formula  symmetry  case  experiment  functional  remark  calculated bandgap [eV]
Al4N3P  Pm  +1.5% biaxial (001) strain at constant perpendicular cell length  -  HSE06@PBE  -  1.36
GeSe  -  sheet, -1.6% uniaxial strain in its plane, at right angles to a shortest lattice vector  -  LAK  -  2.60
MnCoPdNi  Pmmm  -  -  PBEsol  -  0.00
SnSiCO6  P2  -  -  PBE  -  2.50
Cd5Zn3Te8  Cm  -  -  HSE06@PBE  -  1.38
hcp magnesium  P63/mmc  under an applied pressure of 1 GPa  Mg (P63/mmc) at ambient pressure: band gap = 0 eV (a metal, no gap)  r²SCAN  -  0.00
TiNbCl6  Fm-3m  under an applied pressure of 2 GPa  -  PBEsol  -  0.00
Mg2AsCl  R3m  -  -  HSE06  -  0.64
GeSi2N4  R3m  -  -  r²SCAN  -  3.15
Sn2CdIn  Fm-3m  -  -  PBEsol  -  0.00
KTlSnF6  P3m1  -  -  AM05  -  4.29
YSc6N7  C2/m  -2% (010) biaxial strain  -  PBEsol  -  0.00
Al3B5N8  Pmm2  at 2 GPa  -  HSE06@PBE  -  4.93
Ga3SbS4  I4/mmm  -1.5% (001) biaxial strain  -  PBEsol  -  0.00
bcc Fe  Im-3m  +1.5% biaxial strain in the (001) plane  unstrained Fe (Im-3m): band gap = 0 eV (a metal, no gap)  r²SCAN  -  0.00
Cd2GeSiO6  R3  uniaxial [0001] strain of +1.6%  -  LDA  -  1.93
zinc-blende indium arsenide  -  [001]–[110] shear strain: +4.5%  unstrained InAs (F-43m): band gap = 0.36 eV  PBE0  doubtful: the step to a band edge, which was taken from another method's bands, may not hold here  0.59
Ga6AlN7  C2/m  -0.5% (100) biaxial strain  -  HSE06@PBE  -  1.82
MnCo7  P4/mmm  +2% biaxial (110) strain at constant perpendicular cell length  -  PBE  -  0.00
hafnium germanate  P-4m2  under an applied pressure of 3 GPa  -  PBE0@PBE  -  3.51
TaZrGe2  Cmmm  under an applied pressure of 5 GPa  -  PBE  -  0.00
tetragonal copper cadmium germanium selenide  -  +1.5% biaxial (110) strain at constant perpendicular cell length  unstrained Cu2CdGeSe4 (α, stannite type, I-42m): band gap = 1.2 eV  PBEsol  -  0.00
h-boron nitride  -  -2.25% (0001) biaxial strain  unstrained BN (hexagonal, P63/mmc): band gap = 6.4 eV (approximate)  PBE0  -  5.73
SiGe  P3m1  under an applied pressure of 4 GPa  Si0.5Ge0.5 (alloy, amorphous): optical gap = 1.45 eV (film, hydrogenated a-Si,Ge:H, about 50 at.% Ge, glow discharge, Tauc plot)  GW (G0W0@PBE)  -  0.82